{"formula": "SrCu3Ag2", "sg": "Imm2", "xc": "PBEsol+D3(BJ)", "N(E) within ~0.4 eV of EF [states/eV per atom]": 0.425, "excess enthalpy over a mechanical mixture of F-43m SrAg5 and F-43m SrCu5 [meV atom⁻¹]": 74.42}
{"formula": "ScAgZnAl", "sg": "F-43m", "case": "+3% (001) biaxial strain", "xc": "hybrid DFT (HSE06)", "average electron speed at the Fermi level [10⁵ m/s]": 8.183, "elastic strain energy [meV atom⁻¹]": 6.737, "half-trace of the in-plane stress tensor (compression negative) [GPa]": 2.461}
{"formula": "Nb3Fe", "sg": "Fm-3m", "case": "on the lattice of Nb3Ru", "xc": "MACE-MPA-0 (machine-learned potential)", "lowest optical phonon frequency at Γ (imaginary shown as negative) [1/cm]": 172.3}
{"formula": "TaZr2Te6", "sg": "P-3m1", "xc": "DFT (LDA)", "calculated bandgap energy [eV]": 0.0}
{"formula": "B5N3As2", "sg": "Imm2", "xc": "PET-OMAD-S (machine-learned potential)", "remark": "without LO-TO splitting", "highest optical phonon frequency at Γ [1/cm]": 1028}
{"formula": "BaSrAsI", "sg": "R3m", "xc": "DFT (PBEsol)", "volume per atom [Å³/atom]": 38}
{"formula": "scheelite-type ScVO4", "sg": "I41/a", "case": "+1% biaxial strain in the (110) plane", "experiment": "unstrained ScVO4 (I41/amd): optical gap 3.49 eV (77 K, lowest band of the luminescence excitation spectrum)", "xc": "hybrid DFT (HSE06)", "calculated smallest valence-to-conduction band gap at the same k-point [eV]": 3.897}
{"formula": "BaCa5Sr2Ta4O18", "sg": "P-6", "xc": "DFT (PBEsol)", "electron band mass [m_e]": 1.51}